Calculated properties

* ordered HgS<sub>0.5</sub>Te<sub>0.5</sub> (#156): Stillinger-Weber (force field) atomic volume 29 A^3/atom
* CCa<sub>2</sub>O<sub>6</sub>Si (#155), biaxially strained by -1.2% in the (0001) plane: SevenNet-l3i5 (machine-learned potential) atomic volume 13 A^3/atom
* B2 cobalt monoaluminide (#221): PBEsol elastic stiffness coefficient c<sub>44</sub> 152.3 GPa, VRH Poisson's ratio 0.246, v<sub>L</sub> (polycrystal) 7.454 km s⁻¹, v<sub>t</sub> (polycrystal) 4.325 km s⁻¹, Debye temperature Θ<sub>D</sub> from the average sound velocity 637.7 K [experiment: Debye temperature = 630 K (calorimetric, adiabatic low-temperature calorimetry)]
* CaPtCdSn (Amm2), +3% biaxial strain in the (010) plane: PBEsol density of states within about 0.2 eV of the Fermi energy 0.401 states/eV per atom, elastic strain energy 11.61 meV atom⁻¹, mean in-plane stress σ<sub>∥</sub> (positive = tensile) 2.650 GPa
* Fe3Co4Ni5 (P2/m), +4.5% shear strain between [001] and [010]: LDA density of states within about 0.4 eV of the Fermi energy 1.017 states/eV per atom, DOS spin polarization near E<sub>F</sub> -31.34 %, highest spin moment of any atom 2.644 μB
* ordered Ga<sub>0.5</sub>Al<sub>0.5</sub>P (#160): PBE atomic volume 21 A^3/atom
* beryllium lead fluoride (BePbF<sub>4</sub>) (#62): rev-vdW-DF2 lattice parameter a 8.988 Å, cell parameter along the b axis 5.389 Å, c-axis length 7.244 Å, mass per unit volume 5.532 g cm⁻³, nearest-neighbor distance averaged over all atoms 1.691 Å, shortest center-to-vertex distance in the Pb coordination polyhedron 2.345 Å [experiment: a = 8.435, b = 5.341, c = 6.875 Å (diffraction, on the paper's own axes)]
* ordered Mg<sub>0.5</sub>Zn<sub>0.5</sub>O (#156): PBE+D3(BJ) G<sub>VRH</sub> 41.25 GPa, isotropic Young's modulus in the Voigt–Reuss–Hill (VRH) scheme 112.0 GPa, energy relative to the I-42d phase -21.31 meV atom⁻¹
* lead cadmium telluride (PbCdTe<sub>2</sub>) (#166): PET-OMat-S (machine-learned potential) atomic volume 32 A^3/atom
* ordered Hf<sub>0.5</sub>Zr<sub>0.5</sub>SiO<sub>4</sub> (#3): r2SCAN (remark: doubtful: it includes the strain energy of another functional's geometry) enthalpy of formation -3.2 eV per atom
* lithium metathioborate (LiBS<sub>2</sub>) (#156): rev-vdW-DF2 harmonic mean of the directional hole effective masses 0.867 m_e
* strontium zirconium nickel oxide (Sr<sub>2</sub>Zr<sub>2</sub>Ni<sub>3</sub>O<sub>8</sub>) (#139): MACE-MPA-0 (machine-learned potential) (remark: without LO-TO splitting) ω<sub>max</sub>(Γ) 530 cm-1